Computed values

At the DFT (PBE) level, Ge3SiO8 (space group Cmmm) (+1.5% biaxial strain in the (100) plane) shows a mean atomic volume of 9.5 Å3/atom.
According to MACE-MPA-0 (machine-learned potential), ordered Hg0.5Cd0.5Se (space group P3m1) (under an applied pressure of 3 GPa) has a mean atomic volume of 28.7 Å3/atom.
According to PET-OMat-S (machine-learned potential), Pt5Al3 (space group Pbam) (+2.4% (001) biaxial strain) has a mean atomic volume of 15.1 Å3/atom.
According to DFT (PBEsol), Ga2AlAs3 (space group P3m1) has a mean atomic volume of 23.0 Å3/atom.
According to DFT-LDA, cubic perovskite KPbCl3 has a mean atomic volume of 33.1 Å3/atom.
According to vdW-DF, RuWO5 (space group Amm2) has a mean atomic volume of 13.6 Å3/atom.
At the PET-OMAD-S (machine-learned potential) level, TaVO5 (space group P2_1/m) shows a mean atomic volume of 12.8 Å3/atom. In the lab, TaVO5 (Pnma) shows a volume of 16.19 Å³/atom (diffraction).
At the DFT (PBE) level, Ta2S5 (space group Cmmm) shows a mean atomic volume of 24.7 Å3/atom.
According to PET-OMAD-S (machine-learned potential), Na6CTe (space group Pmmm) has a mean atomic volume of 31.7 Å3/atom.
At the MACE-MPA-0 (machine-learned potential) level, Cd5S2SeTe2 (space group R3m) (-2% biaxial strain in the (0001) plane) shows a mean atomic volume of 30.4 Å3/atom.
At the PET-MAD-S 1.6 (machine-learned potential) level, Na2LiClBr2 (space group P3m1) shows a mean atomic volume of 22.9 Å3/atom.
According to DFT (PBEsol), TiSn3S4Se4 (space group C2/m) (+2% (010) biaxial strain) has a mean atomic volume of 24.3 Å3/atom.
According to DFT (PBEsol), Hf4W2SiGeO16 (space group P-4m2) has a mean atomic volume of 11.9 Å3/atom.
According to PBE+D3(BJ), AlB3N4 (space group Pmm2) (under an applied pressure of 3 GPa) has a mean atomic volume of 9.6 Å3/atom.
According to DFT (PBEsol), CrNiSe2 (space group P-3m1) has a mean atomic volume of 15.5 Å3/atom.
At the PET-OMat-S (machine-learned potential) level, Zr4Mo5Fe3 (space group C2/m) shows a mean atomic volume of 16.7 Å3/atom.
According to DFT (PBE), Li2Ca4AgCd (space group R-3m) has a mean atomic volume of 27.9 Å3/atom.
According to PET-OMAD-S+D3(BJ) (machine-learned potential), Sb2Se2Te (space group R-3m) (+2% (0001) biaxial strain) has a mean atomic volume of 26.6 Å3/atom. Measurements on unstrained Sb2Se2Te (R3m) find a volume of 28.79 Å³/atom (diffraction).
According to DFT (PBE), PbGeO2 (space group Cmc2_1) has a mean atomic volume of 17.5 Å3/atom.
At the MACE-MPA-0+D3(BJ) (machine-learned potential) level, HfSn3S8 (space group C2/m) shows a mean atomic volume of 22.1 Å3/atom.
According to PET-OMAD-S (machine-learned potential), zinc blende Si0.5Ge0.5 (-0.75% (001) biaxial strain) has a mean atomic volume of 21.0 Å3/atom.
According to DFT (PBE), RbMnBi (space group P4/nmm) has a mean atomic volume of 33.8 Å3/atom.
At the r2SCAN meta-GGA level, ScCu2InO4 (space group P-3m1) (+2% (0001) biaxial strain) shows a mean atomic volume of 13.6 Å3/atom.
According to EAM (force field), Co2Pd2Ni (space group R3m) has a mean atomic volume of 12.8 Å3/atom.
According to PET-OMAD-S (machine-learned potential), wurtzite ZnTe has a mean atomic volume of 28.0 Å3/atom. In experiments on ZnTe (P63mc), the volume is 27.59 Å³/atom (diffraction).
According to PET-MAD-S 1.6 (machine-learned potential), Cd2SnGeO6 (space group R3) (-1% (0001) biaxial strain) has a mean atomic volume of 11.2 Å3/atom.
According to DFT (PBEsol), NbN (space group Fm-3m) has a mean atomic volume of 10.5 Å3/atom. In experiments on it, the volume is 10.50 Å³/atom (diffraction).
According to SCAN, Pt (space group Fm-3m) has a mean atomic volume of 14.8 Å3/atom. Measurements on Pt (Fm-3m) find a volume of 15.08 Å³/atom (diffraction).
At the DFT (PBE) level, PtPdSi2 (space group Pmn2_1) (+1.6% (100) biaxial strain) shows a mean atomic volume of 15.5 Å3/atom.
At the DFT (PBEsol) level, BiTe (space group R-3m) (+1.5% (0001) biaxial strain) shows a mean atomic volume of 31.9 Å3/atom. Measurements on unstrained BiTe (P-3m1) find a volume of 33.94 Å³/atom (diffraction).
At the SevenNet-0 (machine-learned potential) level, La2AuGe3Si3 (space group Amm2) shows a mean atomic volume of 21.9 Å3/atom.
At the DFT (PBE) level, Ni2AuSn (space group Fm-3m) shows a mean atomic volume of 14.9 Å3/atom.